LAK predicts that Ni3Sn [#225] has a density of states within about 0.2 eV of the Fermi energy of 0.664 states/eV per atom and a Fermi-surface average of vF of 4.939 10⁵ m/s.

optB88-vdW predicts that HfMoS4 [#12] (remark: doubtful: it includes the strain energy of another functional's geometry) has a ΔHf of -1.23 eV atom⁻¹.

revPBE gives CrTaC2 [#123] a ΔHf of -0.24 eV atom⁻¹.

DFT (PBEsol) gives FeCoPtNi [#47] a lattice parameter a of 3.585 Å, a lattice constant b of 3.607 Å, a c-axis length of 3.686 Å, a mass per unit volume of 12.84 g/cc and a ⟨dNN⟩ of 2.543 Å.

DFT (LDA) predicts that an ultrathin sheet of NaGaSe2 (remark: doubtful) has an electron work function of 5.40 eV.

DFT (LDA) gives a sheet of ZnGeCl6 (remark: doubtful) an average electron effective mass of 2.46 m0.

DFT (PBE) gives an ultrathin sheet of In3GaSe4 (+2.4% uniaxial strain in its plane, at right angles to a shortest lattice vector) (remark: doubtful) an electron affinity of 4.63 eV.

DFT (PBE) predicts that Mn2SbCd [#187] has a density of states within about 0.2 eV of the Fermi energy of 0.851 states/eV per atom, a Fermi-surface average of vF of 3.224 10⁵ m/s, a spin polarisation of the electronic states near the Fermi level of -40.83 % and a highest spin moment of any atom of 3.575 Bohr magnetons.

rev-vdW-DF2 predicts that BN [#42] (-2.4% biaxial strain in the (010) plane) has a calculated smallest valence-to-conduction band gap at the same k-point of 4.677 eV. As measured, BN (hexagonal layered, P63/mmc) has a smallest direct gap of 6.36 eV (film, 300 K, photocurrent excitation spectroscopy).

DFT (LDA) predicts that MnFeNiO4 [Imma] has a magnetic moment per atom of 0.14 Bohr magnetons per atom.

PET-OMat-S (machine-learned potential) predicts that Al3GaSb4 [#215] (at 1.5 GPa) has a V/N of 29.3 A^3/atom.

DFT (r2SCAN) gives MnIr2Au [#25] (remark: not the ground state) a density of states within about 0.2 eV of the Fermi energy of 0.834 states/eV per atom, a Fermi-surface average of vF of 3.072 10⁵ m/s, a spin polarisation of the electronic states near the Fermi level of 2.73 % and a highest spin moment of any atom of 3.894 Bohr magnetons.

MACE-MPA-0 (machine-learned potential) gives NbP2 [#139] a ΔHf of -0.58 eV atom⁻¹.

WC gives Rb2NaSbI6 [P4/mmm] (on the lattice of Rb2AgSbI6) a calculated E_gap of 0.00 eV.

DFT (PBEsol) gives MgCd2CoO4 [#8] (-1.5% uniaxial strain along [001]) a calculated E_gap of 0.00 eV.

DFT (PBE) predicts that H4MnO2BrCl [Cm] has a shortest O–X distance (X in the first shell) of 0.992 Å and a longest O bond length in the first coordination shell of 0.996 Å.